Calculated properties

DFT-PBE gives beta-quartz GeO2 an a-axis lattice constant of 5.425 Å, a lattice parameter c of 5.942 Å, a D_calc of 3.441 g/cc, an average distance from each atom to its closest neighbor of 1.750 Å and a minimum distance from Ge to any other atom of 1.750 Å. Measurements on GeO2 (phase not stated) find a density of 4.25 g/cm³. DFT-r2SCAN gives orthorhombic perovskite SrZrO3 (Pnma) an a-axis lattice constant of 5.844 Å, a b-axis lattice constant of 8.218 Å, a lattice parameter c of 5.801 Å, a D_calc of 5.408 g/cc, an average distance from each atom to its closest neighbor of 2.187 Å and a minimum distance from Zr to any other atom of 2.101 Å. Experimentally, it has a = 4.101 Å (perovskite, on the paper's own axes) and a density of 5.48 g/cm³. DFT-PBE predicts that Pd2BiSb (P-6m2) has an a-axis lattice constant of 4.223 Å, a lattice parameter c of 5.750 Å, a D_calc of 10.16 g/cc and an average distance from each atom to its closest neighbor of 2.812 Å. PBE+U predicts that Mn4B6O15 (P1) has an a-axis lattice constant of 6.549 Å, a b-axis lattice constant of 7.488 Å and a lattice parameter c of 7.655 Å. DFT-PBE predicts that Co3PdSi4 (R3) (+0.5% uniaxial strain along [0001]) has an a-axis lattice constant of 6.379 Å, a lattice parameter c of 7.997 Å, a D_calc of 6.992 g/cc, an average distance from each atom to its closest neighbor of 2.349 Å, a min. Co–1NN distance of 2.336 Å and a distance from cobalt to the furthest atom in its first coordination sphere of 2.831 Å. DFT-PBE gives V2MnCoAs2 (R3m) (-4.5% biaxial strain in the (11-20) plane) an a-axis lattice constant of 3.828 Å, a lattice parameter c of 18.16 Å, a D_calc of 7.599 g/cc, an average distance from each atom to its closest neighbor of 2.268 Å, a min. Mn–1NN distance of 2.198 Å and a distance from manganese to the furthest atom in its first coordination sphere of 2.447 Å. DFT-r2SCAN gives CoCr2O4 (F-43m) (-1.5% biaxial strain in the (111) plane) an a-axis lattice constant of 8.291 Å, a D_calc of 5.292 g/cc, an average distance from each atom to its closest neighbor of 1.959 Å, a min. Co–1NN distance of 1.947 Å, a distance from cobalt to the furthest atom in its first coordination sphere of 1.962 Å and an out-of-plane strain normal to (111) of 1.266 %. As measured, unstrained CoCr2O4 (cubic, Fd-3m) has a density of 5.14 g/cm³. rev-vdW-DF2 predicts that Si4C3Ge (Pmm2) (at 8 GPa) has an a-axis lattice constant of 2.763 Å, a b-axis lattice constant of 2.972 Å, a lattice parameter c of 12.26 Å, a D_calc of 3.645 g/cc, an average distance from each atom to its closest neighbor of 1.941 Å and a min. Si–1NN distance of 1.805 Å. DFT-PBEsol gives TiGeSi (Fdd2) (+1.5% uniaxial strain along [010]) an a-axis lattice constant of 4.857 Å, a b-axis lattice constant of 8.745 Å, a lattice parameter c of 8.350 Å, a D_calc of 5.566 g/cc, an average distance from each atom to its closest neighbor of 2.591 Å and a min. Si–1NN distance of 2.590 Å. DFT-PBEsol gives V2NbW2C5 (R-3m) (at 10 GPa) an a-axis lattice constant of 3.003 Å, a lattice parameter c of 36.70 Å, a D_calc of 10.82 g/cc, an average distance from each atom to its closest neighbor of 2.104 Å and an avg. NN distance at the V site (6 neighbors) of 2.075 Å. DFT-r2SCAN gives Ti2CGe MAX phase an a-axis lattice constant of 3.088 Å, a lattice parameter c of 12.91 Å, a D_calc of 5.620 g/cc, an average distance from each atom to its closest neighbor of 2.277 Å, a min. C–1NN distance of 2.124 Å and a distance from carbon to the furthest atom in its first coordination sphere of 2.124 Å. As measured, it has a = 3.078 Å (powder) and a density of 5.64 g/cm³ (H-phase, X-ray density, X-ray diffraction). DFT-PBE predicts that GaAlNP (P3m1) (+0.8% biaxial strain in the (0001) plane) has an a-axis lattice constant of 3.548 Å, a lattice parameter c of 11.66 Å, a D_calc of 3.703 g/cc, an average distance from each atom to its closest neighbor of 2.068 Å, a min. N–1NN distance of 1.906 Å and a distance from nitrogen to the furthest atom in its first coordination sphere of 2.122 Å. DFT-PBE predicts that Hf3P2Se2S (Amm2) (at 3 GPa) has an a-axis lattice constant of 3.481 Å, a b-axis lattice constant of 12.49 Å, a lattice parameter c of 7.267 Å, a D_calc of 8.280 g/cc, an average distance from each atom to its closest neighbor of 2.572 Å and a min. Se–1NN distance of 2.574 Å. DFT-PBEsol gives CoAg (P-6m2) (no spin) an a-axis lattice constant of 2.648 Å, a lattice parameter c of 4.418 Å, a D_calc of 10.33 g/cc and an average distance from each atom to its closest neighbor of 2.648 Å. rev-vdW-DF2 gives ordered Sn0.5Ge0.5O (P4mm) an a-axis lattice constant of 3.724 Å, a lattice parameter c of 4.619 Å, a D_calc of 5.790 g/cc and an average distance from each atom to its closest neighbor of 2.136 Å. rev-vdW-DF2 predicts that SnMgO2 (P4mm) (at 4 GPa) has an a-axis lattice constant of 3.854 Å, a lattice parameter c of 15.86 Å, a D_calc of 4.936 g/cc, an average distance from each atom to its closest neighbor of 2.071 Å and an avg. NN distance at the Mg site (4 neighbors) of 1.978 Å.